DFT results

Q: What does r2SCAN give for RbNaPtS2 (space group Cmc2_1)?
A: The computed lowest direct energy gap with spin–orbit effects is 1.98 eV.

Task: estimate the r2SCAN result for LaAl3H12 (space group R-3m).
Answer: energy separation ΔE to the next valence band 0.00 eV

Task: estimate the r2SCAN result for MnC4N6 (space group Pnnm).
Answer: elastic tensor component C44 14.8 GPa, elastic tensor component C55 0.0 GPa and elastic tensor component C66 14.7 GPa

Task: estimate the r2SCAN+rVV10 result for SrHoInBr6 (space group P-31c).
Answer: energy separation ΔE to the next valence band 0.44 eV

Q: What does r2SCAN give for TiGa2Al (space group I4/mmm)?
A: The C_abs/V of a small sphere in water (400–700 nm) is 8.0 μm²/μm³ and the C_abs/V of a small sphere in water (700–1350 nm) is 4.6 μm²/μm³.

Q: What does r2SCAN give for LaPdHg (space group P-62m)?
A: The C_abs/V of a small sphere in water (400–700 nm) is 20 μm²/μm³ and the C_abs/V of a small sphere in water (700–1350 nm) is 6.6 μm²/μm³.

Q: What does r2SCAN+rVV10 give for BaNiUSe3 (space group Cmcm)?
A: The hole effective mass along a is 1.4 mₑ, the b-axis hole effective mass is 1.9 mₑ and the c-axis hole effective mass is 2.6 mₑ.

Task: estimate the r2SCAN+rVV10 result for C17H17I2N2P (space group P-1).
Answer: atomic volume 11.4 Å^3/atom

Task: estimate the r2SCAN+U result for Fe2CrTi3(PO4)6 (space group P1).
Answer: magnetic moment 0.11 μ_B/atom

Q: What does r2SCAN give for Ti6FeZn (space group I4/mmm)?
A: The fractional change in magnetic moment per fractional change in volume is 6.06 and the bulk modulus under hydrostatic loading is 103 GPa.

Task: estimate the r2SCAN result for Ta6MoFe5 (space group Cmmm).
Answer: formation energy per atom -0.05 eV per atom

Task: estimate the r2SCAN result for LaCuZnAs2 (space group P3m1).
Answer: elastic tensor component C11 153 GPa, elastic tensor component C12 40.5 GPa, elastic tensor component C13 46.1 GPa, elastic tensor component C33 148 GPa, elastic tensor component C44 3.7 GPa and elastic tensor component C14 6.6 GPa

Task: estimate the r2SCAN+U+rVV10 result for CrSn3Br2Cl6 (space group C2/m).
Answer: formation energy per atom -1.03 eV per atom

Task: estimate the r2SCAN result for ordered Mg2Ga0.5Al0.5 (space group Amm2).
Answer: L* (CIELAB colour) 94, CIELAB a* 0.00, b* 0.00 and CIELAB chroma C* 1

Q: What does r2SCAN give for HfMn5Al7 (space group Imm2)?
A: The formation energy per atom is -0.28 eV per atom.

Q: What does r2SCAN+rVV10 give for the 99Ru Mössbauer spectrum of La3RuBi (space group P6_3/mmc)?
A: The Ru Mössbauer shift δ (w.r.t. Ru metal) is 0.28 mm/s, the signed quadrupole coupling constant (QCC) of Ru is -0.93 mm/s, the zz component of the Ru electric-field-gradient tensor in its principal axis system is -12.0 ×10²¹ V/m² and the asymmetry parameter η of the Ru EFG tensor is 0.00.

Q: What does r2SCAN+rVV10 give for LaInPo2 (space group Amm2)?
A: The effective mass of electrons along the crystallographic a axis is 0.098 mₑ, the electron effective mass along [010] is 0.23 mₑ and the electron effective mass along [001] is 1.6 mₑ.

Q: What does r2SCAN+U give for AgCu6VMo5O24 (space group P1)?
A: The first-neighbor distance r(V–O) is 1.62 Å, the first-neighbor distance r(Mo–O) is 1.71 Å, the first-neighbor distance r(Cu–O) is 1.90 Å and the first-neighbor distance r(Ag–O) is 2.23 Å.

Q: What does r2SCAN give for CaBi2NpO8 (space group Cmmm)?
A: The free-carrier plasma frequency is 1.34 eV, the Fermi velocity vF (rms) is 2.63 ×10⁵ m/s, the bulk resistivity × electron mean free path is 86.0 ×10⁻¹⁶ Ω m², the lowest free-carrier plasma energy is 0.70 eV, the ωp,max is 2.04 eV and the product of resistivity and electron mean free path along the most favourable axis is 42.6 ×10⁻¹⁶ Ω m².

Q: What does r2SCAN+rVV10 give for Cs4BiSbCl12 (space group I4_1/amd)?
A: The mean Bader effective charge QB of Cs is 0.87 e, the mean Bader effective charge QB of Bi is 1.71 e, the mean Bader effective charge QB of Sb is 2.32 e and the mean Bader effective charge QB of Cl is -0.63 e.

Q: What does r2SCAN+rVV10 give for GdYH2Br4 (space group P-6m2)?
A: The number of electrons in occupied 4p states per Br atom is 5.3 and the mean energy of the filled bromine 4p states measured from the valence band edge is -2.08 eV.

Q: What does r2SCAN+rVV10 shifted to the HSE06 gap give for HfS2 (space group R-3m)?
A: The n(0) is 2.70, the ion-clamped dielectric constant is 7.31, the index of refraction n for 589 nm light is 2.99, the Δn(λ → ∞) is 0.383, the birefringence Δn at 589 nm is 0.531 and the direct-transition absorption onset at α = 1 × 10⁴ cm⁻¹ is 2.97 eV.
When HfS2 (P-3m1) is measured, the refractive index is 2.49 and the electronic permittivity is 6.3 (in the basal plane, FTIR micro-reflectance).

Q: What does r2SCAN+U shifted to the HSE06 gap give for Na2U(PO4)2 (space group P-3)?
A: The n(0) is 1.61, the ion-clamped dielectric constant is 2.60, the index of refraction n for 589 nm light is 1.63, the Δn(λ → ∞) is 0.015, the birefringence Δn at 589 nm is 0.016 and the constringence is 50.

Q: What does r2SCAN give for Na3LuF7 (space group Cm)?
A: The magnetic moment is 0.09 μ_B/atom.